Calculated properties

DFT (PBEsol) predicts that MoVSe4 [P-6m2] has a magnetic moment of 0.13 μ_B/atom.
DFT (PBE) predicts that ZrCrN₂ (zirconium chromium nitride) [P4/mmm, #123] (biaxial ε_∥ = +0.75%, (001) plane) has a magnetic moment of 0.74 μ_B/atom.
PBE+U predicts that Ba₂NiSeO₆ [Fm-3m, #225] has a magnetic moment of 0.00 μ_B/atom.
WC gives L10 NiFe [P4/mmm, #123] (initial symmetry P4/mmm) a magnetic moment of 1.56 μ_B/atom. When Fe0.5Ni0.5 (alloy, Fm-3m) is measured, the saturation moment per atom is 1.65 μB (magnetisation).